Compound; Space group; System; Functional; Remark; Result; lab value
trigonal Ge₃Sn; P3̄m1; +1.6% (0001) biaxial strain; SevenNet-l3i5 (machine-learned potential); -; "strain energy 3.211 meV/atom; direction-averaged in-plane stress σip (positive for tension) 1.211 GPa"; -
rhombohedral Zr₅C₂N₃; R3̄m; -; PBEsol; doubtful: it includes the strain energy of another functional's geometry; ΔEf -1.6 eV per atom; -
hexagonal KSn₂AsBr₂; P6̄m2; -; r2SCAN; -; ΔEf -0.8 eV per atom; -
3R-copper indium oxide; -; -; LDA; without LO-TO splitting; highest optical phonon frequency at Γ 678 1/cm; highest zone-centre phonon 678 cm⁻¹ (3-layer polytype, powder, Raman)
rhombohedral Ru₄GeSi₃; R3; (0001) biaxial strain, ε∥ = -4.5%, ε⊥ = 0; PET-OMat-S (machine-learned potential); -; "strain energy 88.84 meV/atom; direction-averaged in-plane stress σip (positive for tension) -26.34 GPa"; -
monoclinic SnWO₅; Pm; at 12 GPa; PBE; -; mean atomic volume 13 Å^3/atom; -
tetragonal Al₂AsSb; P4̄m2; -; PBE+D3; -; "C13 44.24 GPa; C33 90.39 GPa; C44 43.73 GPa; νH 0.260; theoretical Vickers hardness (Hv, empirical model) 5.149 GPa; aggregate compressional wave velocity VP 5.154 km s⁻¹"; -
hexagonal Mo₃TaS₈; P6̄m2; -; rev-vdW-DF2; -; mean atomic volume 18 Å^3/atom; -
C14 SrMg₂; P6₃/mmc; -; PET-OMAD-S (machine-learned potential); -; ΔEf -0.1 eV per atom; formation enthalpy -21.3 kJ/mol (Laves phase)
Li2TaTe2; P-4m2; -; PBE; -; ΔEf -0.2 eV per atom; -
InAlCO; P63mc; -; GW (G0W0 from PBE); -; computed Eg^dir 1.071 eV; -
rock-salt niobium monocarbide; -; -1.6% (001) biaxial strain; MEAM (force field); -; lowest zone-center optical phonon frequency (negative if imaginary) 495.2 1/cm; -
monoclinic In₃AlP₂As₂; Cm; -1% (001) biaxial strain; PBEsol; -; mean atomic volume 25 Å^3/atom; -
hcp rhenium; -; +0.8% [11̄00] uniaxial strain; EAM (force field); -; lowest zone-center optical phonon frequency (negative if imaginary) 126.3 1/cm; -
ScPbPBr2; P-6m2; at 3 GPa; r2SCAN+rVV10; -; lowest zone-center optical phonon frequency (negative if imaginary) -132.0 1/cm; -
monoclinic Li₂GaAlO₄; C2/m; +2% (001) biaxial strain; PW91; -; computed energy gap 4.4 eV; -
rhombohedral GeSi₂N₄; R3m; uniaxial [0001] strain of +3%, laterally clamped; PBE; -; "strain energy 15.36 meV/atom; stress along the uniaxial loading direction (positive for tension) 17.68 GPa"; -
orthorhombic Bi₂WO₆ (BWO); Cmce; -; PBEsol; doubtful; electron effective mass 0.32 m0; -
AlB2-type hafnium diboride; -; +1.6% (0001) biaxial strain; PW91; -; mean atomic volume 10 Å^3/atom; unstrained HfB2 (P6/mmm): volume 9.90 Å³/atom (diffraction)
hexagonal IrCu; P6̄m2; -; PBE; -; Debye temperature from elastic wave velocities 331.2 K; -
K2Te; Fm-3m; -; GW (G0W0 from PBE); -; computed Eg^dir 3.684 eV; -
monoclinic Pb₂Sn₃C₅; C2; -; PBE; -; mean atomic volume 17 Å^3/atom; -
Ti4S4SeTe3; Pm; -; optB88-vdW; -; mean density of states in a window of roughly ±0.4 eV centred on EF 0.534 states/eV per atom; -
Ce2BiO2; I4/mmm; +3% biaxial strain in the (100) plane, other dimensions held; PET-OMat-S (machine-learned potential); -; "strain energy 17.09 meV/atom; direction-averaged in-plane stress σip (positive for tension) 3.717 GPa"; -
C (carbon); -; nanosheet, uniaxial strain of +2% in the sheet plane, transverse to the shortest primitive vector, no Poisson relaxation; PBEsol; -; work function φ 4.4 eV; -
WS₂ (tungsten disulphide); -; nanosheet; LDA+SOC; -; computed Eg^dir 1.659 eV; -
tetragonal CoPdNi₆; P4/mmm; -; PET-OMat-S (machine-learned potential); without LO-TO splitting; highest optical phonon frequency at Γ 275 1/cm; -
rhombohedral Pb₂SSe; R3̄m; -; PET-OMAD-S (machine-learned potential); -; energy per atom referenced to the P4/mmm atomic arrangement -8.161 meV/atom; -
monoclinic CrWMoO₉; P2/m; -; revTPSS; -; computed energy gap 0.0 eV; -
trigonal PbAs₂O₆; P3̄1m; -; PBE; -; "D_calc 6.309 g/cc; mean nearest-neighbour distance 1.952 Å; a-axis lattice constant 4.976 Å; c 5.562 Å; average of the 6 shortest interatomic distances from the Pb site 2.577 Å"; density 6.42 g/cm³ (288 K), a = 4.87, c = 5.49 Å (PbSb2O6 type)
HfMo2N3; C2/m; C2/m order with 50% unlike pairs; PBE; -; "mean density of states in a window of roughly ±0.4 eV centred on EF 0.310 states/eV per atom; energy relative to the C2/m ordering with 33% unlike pairs -34.73 meV/atom"; -
rhombohedral CaHgH₃; R3c; -; r2SCAN; -; mean atomic volume 14 Å^3/atom; -